Calculated properties

| Compound | Symmetry | Case | Method | Remark | Calculated lowest direct bandgap [eV] | measured |
|---|---|---|---|---|---|---|
| CaF2 | Fm-3m | - | r2SCAN+rVV10 | - | 8.235 | smallest direct gap 12.1 eV (far-UV reflectance) |
| CdZn2SeTe2 | I-4m2 | (100) facet, slab thickness = 10.7 Å | HSE06 hybrid DFT | - | 2.096 | - |
| Cd2ZnSeTe2 | Cmc21 | (100) facet, slab thickness = 13.2 Å | HSE06 hybrid DFT | - | 2.223 | - |
| RbPS3 | Immm | - | TASK | - | 2.807 | - |
| lead(II) selenide | P63/mmc | (10-10) facet, slab thickness = 7.3 Å | HSE12+SOC | - | 1.070 | bulk PbSe (rocksalt, Fm-3m): smallest direct gap 0.29 eV (300 K, direct) |
| Zn5SSe2Te2 | I-4m2 | - | HISS+SOC | - | 2.087 | - |
| K4ZnSb2 | R-3m | (11-20) surface, 5.9 Å film | HSE12 | - | 1.403 | - |
| ordered Hg0.25Zn0.75Se | P3m1 | (11-20) facet, slab thickness = 8.1 Å | optB88-vdW | - | 1.713 | - |
| Hf2TiSe4Te2 | C2/m | sheet, 2 layers | HISS | doubtful | 0.311 | - |
| Cs2GeI4 | I4/mmm | (100) facet, slab thickness = 11.6 Å | DFT (PBEsol) | - | 1.118 | - |
| RbLi2YCl6 | R-3 | (11-20) facet, slab thickness = 9.7 Å | HISS | - | 6.604 | - |
| BaPb2F5I | P4/nmm | (100) facet, slab thickness = 6.0 Å | HISS | - | 4.767 | - |